Compound	Space group	System	Method	Result	experimental value
cubic PO$_{2}$	Im$\bar{3}$	-	DD-r2SCANH	calculated smallest direct gap 6.545 eV; median energy of the optical transitions 11.90 eV	-
monoclinic C$_{4}$H$_{6}$N$_{6}$O$_{3}$	C2/c	+2.4% biaxial strain in the (001) plane	HSE06+D3	calculated smallest direct gap 3.645 eV	-
monoclinic Ba$_{2}$Ca$_{2}$Zn$_{2}$AsPBi$_{2}$	Cm	-	HSE	calculated smallest direct gap 0.842 eV	-
rhombohedral MgZn$_{4}$SSe$_{4}$	R3m	+1.5% biaxial strain in the (10-10) plane	HSE	calculated smallest direct gap 2.427 eV	-
orthorhombic Ag$_{2}$GeS$_{3}$	Cmc2$_{1}$	-1.2% uniaxial strain along [010]	LC-ωPBE	calculated smallest direct gap 6.939 eV	unstrained Ag2GeS3 (Cmc21): smallest direct gap 2.13 eV (powder, UV-vis diffuse reflectance)
CH4N2S	P21212	at 0.5 GPa	M06-SX	calculated smallest direct gap 5.191 eV	-
rhombohedral MgCdTe$_{2}$	R3m	-	r²SCAN	calculated smallest direct gap 1.833 eV	-
orthorhombic BaSrPbF$_{6}$	Imm2	+1% uniaxial strain along [100]	GGA-PBEsol	calculated smallest direct gap 5.157 eV	-
MgScNO	Pbcm	at 1.5 GPa	HSE	calculated smallest direct gap 2.763 eV	-
monoclinic CsUO$_{3}$Br	P2$_{1}$/m	+2% uniaxial strain along [010]	HSE	calculated smallest direct gap 3.544 eV	-
trigonal Zr$_{2}$HfS$_{2}$Se$_{4}$	P3m1	+1.5% biaxial strain in the (0001) plane, other dimensions held	HSE	calculated smallest direct gap 1.812 eV; median energy of the optical transitions 4.703 eV	-
tetragonal K$_{3}$Rb$_{2}$AuO$_{2}$Te	P$\bar{4}$m2	-	HISS	calculated smallest direct gap 2.970 eV; hole mass (harmonic mean over directions) 1.602 m_e	-